Calculated properties

## TeI2 in P42/mnm
DFT (LDA) results
volume: 43.5 Å3/atom

## ReO3-type WO3, +0.75% (110) biaxial strain
rVV10 results
remark: doubtful
electron band mass: 0.25 m_e
experiment: unstrained WO3 (P21/c): electron mass = 0.9 m_e (298 K, approximate value)

## triclinic perovskite NiBiO3
PBE+U results
highest spin magnetic moment among all atomic sites: 1.760 μ_B
experiment: ordered moment = 1.76 μB (for Ni, 5 K, neutron powder diffraction)

## ZnMg3O4 in C2/c
DFT (LDA) results
ΔE relative to the C2/m ordered structure (42% unlike pairs): 0.025 meV atom⁻¹

## Au3RbS2 in C2/m
DFT-r2SCAN results
electron band mass: 0.36 m_e

## GeSc2Te4, free-standing 2D crystal
DFT-PBEsol results
remark: doubtful
work function: 4.98 eV

## HfTiCN in I-4m2
rev-vdW-DF2 results
remark: doubtful: it includes the strain energy of another functional's geometry
ΔH_f: -1.53 eV atom⁻¹

## SnLi8O6 in P63cm
rigid-ion Morse (force field) results
volume: 10.1 Å3/atom
experiment: SnLi8O6 (R-3): volume = 8.77 Å³/atom (diffraction)